Calculated properties

With DFT (r2SCAN), we obtain for a two-dimensional crystal of PtS₂ an ionization potential of 6.67 eV. Calculations on Sr₂ZrTiO₆ (space group P4/mmm) (P4/mmm-ordered, unlike-pair fraction 33%) with DFT-PBE yield a computed band gap of 1.89 eV. Calculations on CdHg5S3Te3 (space group P3m1) with Stillinger-Weber (force field) yield an elastic constant C44 of 17.13 GPa, a Poisson's ratio (Hill average) of 0.346, a longitudinal speed of sound in a polycrystal of 3.134 km/s, a transverse speed of sound in a polycrystal of 1.521 km/s and an elastic Debye temperature of 165.5 K. With DFT-PBE, we obtain for Y₃Sc₂AlN₆ (space group P3m1) (biaxially strained by -3% in the (0001) plane, cell otherwise fixed) (remark: doubtful: the gap is so narrow that the bands may be crossed or inverted) a computed band gap of 0.09 eV. With PBE+D3(BJ), we obtain for LiH₂AlCO₅ (space group Imma) a volume of 9.2 Å³/atom. With DFT-PBE, we obtain for HoFe₄Si₆ (space group I4̄2m) a formation energy of -0.49 eV/atom. Calculations on Mo₃WS₅Se₃ (space group P3m1) (biaxially strained by +1.6% in the (0001) plane, cell otherwise fixed) with DFT-PBEsol yield a computed band gap of 0.54 eV. With DFT-PBEsol, we obtain for Hf₂Ge (space group I4/mcm) (+1.5% (100) biaxial strain) a volume of 19.1 Å³/atom. Calculations on GaAlP₂ (space group P3m1) (+1% uniaxial deformation along [0001]) with DFT-PBE yield a volume of 21.0 Å³/atom. With WC, we obtain for hexagonal La2O3 (space group P-3m1) (+6.75% shear strain between [1-100] and [11-20]) (remark: without LO-TO splitting) a highest zone-center phonon of 443 cm-1. In experiments on unstrained La2O3 (P-3m1), the highest zone-centre phonon is 408 cm⁻¹ (single crystal, Raman spectroscopy). Calculations on B20 CoSi with DFT-PBEsol (remark: without LO-TO splitting) yield a highest zone-center phonon of 445 cm-1. Experiment gives CoSi (P213) a highest zone-centre phonon of 423.4 cm⁻¹ (B20 cubic, single crystal, 40 K, inelastic neutron scattering). With Tersoff (force field), we obtain for GeSi2 (space group Cm) a volume of 20.8 Å³/atom. With DFT-PBEsol, we obtain for CsRbPt3S4 (space group Fmm2) a volume of 25.6 Å³/atom. With DFT-PBE, we obtain for Cr₂IrB₂ (space group Pnnm) a largest spin moment on one atom of 0.000 μB. With PBE+D3(BJ), we obtain for As8Te9 (space group R-3m) (-1% biaxial strain in the (0001) plane) a lattice constant a of 3.986 Å, a lattice constant c of 95.92 Å, a density of 6.596 g/cm³, a mean distance to the nearest neighbour of 2.818 Å, a shortest distance from As to its first shell of neighbours of 2.618 Å and a longest distance from As to its first shell of neighbours of 2.956 Å. With DFT-PBE, we obtain for L12 Ag₃Au (keeping the Ag₃In lattice) (remark: doubtful) a mean Fermi velocity of 10.51 10⁵ m/s.